| Crystal | Symmetry | Case | Functional | Remark | Result | experiment |
|---|---|---|---|---|---|---|
| intermetallic Y3PdCu2 | P4/mmm | (110) surface plane, 9.7 Å thin film | HISS | - | vacuum work function 3.19 eV | - |
| scandium indium nitride (Sc2InN) | - | (10-10) surface slab, roughly 14 angstroms thick, using the ordered phase's crystallographic axes | DFT (r2SCAN) | - | vacuum work function 3.43 eV | - |
| 3R-silver aluminium oxide | - | - | DFT (PBEsol) | - | cell volume per atom 11.0 A^3/atom | AgAlO2 (P63/mmc): volume 11.09 Å³/atom (diffraction) |
| intermetallic Y2ZrIr3 | P63/mmc | - | r²SCAN+SOC | doubtful: it includes the strain energy of another functional's geometry | formation energy from the elements -0.93 eV/atom | - |